Q: What does DFT (PBEsol) give for a Nb dopant on a W site (next to 8 V) in V5W4 [No. 164] (1 of 16 replaced)?
A: The energy of substitution is 0.36 eV.

Task: estimate the DFT (PBEsol) result for a two-dimensional crystal of ZrVTe4.
Answer: E_vac − EF 4.83 eV

Q: What does SOGGA11-X give for a neutral Sn antisite on the S site (site 5 of 8) in Ti2SnPtS8 [No. 156] (36-site supercell) (remark: doubtful)?
A: The total spin moment ms of the cell is 0.500 μB and the largest local magnetic moment (spin contribution) is 0.152 μB.

Task: estimate the mTASK result for Nb substituting for Ge in GeSe2 [I-42d] (1 in 10).
Answer: total spin moment ms of the cell 1 μB and largest local magnetic moment (spin contribution) 0.815 μB

Task: estimate the hybrid DFT (HSE06) result for K2MgZrSe2S2 [No. 10].
Answer: calculated band gap 1.83 eV

Task: estimate the DFT (r2SCAN) result for the PtGeSb(001) surface [No. 14] (8.8 Å thick film).
Answer: density of electronic states g(E) within roughly 0.2 eV on either side of the Fermi level 0.445 states/eV per atom

Task: estimate the LDA+U result for Ba5Co5O14 [No. 164].
Answer: largest local magnetic moment (spin contribution) 2.960 μB

Q: What does DFT (r2SCAN) give for Ba substituting for Rb in RbH [Pm-3m] (1 in 16) (remark: doubtful: the moment doesn't fit the electron count, so bands are partly filled on this k-mesh)?
A: The calculated largest gap near EF is 2.734 eV and the calculated E_gap (HOMO-LUMO) is 0.000 eV.
In the lab, undoped RbH (Fm-3m) shows a band gap of 4.91 eV (powder, optical transmission).